First-principles data

formula, space group, system, lab value, theory, volume [Å³ per atom]
Y2PdAg, Fm-3m, -, -, r2SCAN-L, 22.7
V2Sn, "Cmcm, #63", -, -, PBEsol, 15.4
MgZn3Se4, P-4m2, -, -, PBEsol, 23.3
Ag2In4BiSbSe4, "C222, #21", -, -, BEEF-vdW, 33.0
ZrS3, "Cmcm, #63", under 4.5 GPa, -, r2SCAN+D3(BJ), 19.5
Ti3Te, "Pm-3n, #223", uniaxially strained by +1% along [001], -, PET-MAD-S 1.6 (machine-learned potential), 17.3
Cd2LaNi, "Cmcm, #63", -, -, PET-OMat-S (machine-learned potential), 22.1
Zr2Sn2S5Se3, P3m1, at 2 GPa, -, r2SCAN+D3(BJ), 22.6
In3P2As, P-4m2, P-4m2 order with 22% unlike pairs, -, PET-OMAD-S (machine-learned potential), 26.3
PdCN2, "P63/mmc, #194", -, -, r2SCAN, 11.2
Nb2Pd4InGa, Pmmm, -, -, HSE06, 16.0
alpha-As2Te3, C2/m, -, volume 28.47 Å³/atom (diffraction), HSE06+D3, 28.6
C6H9N3S2, "P21, #4", -, -, rVV10, 11.5
YOI, "R-3m, #166", under biaxial strain of -2.4% in the (0001) plane, -, rev-vdW-DF2, 22.5
Rh2Pd3Pt3, "C222, #21", -, -, r2SCAN, 14.7
CsRbAg6Te4, C2/m, -0.8% uniaxial strain along [001], -, r2SCAN, 37.9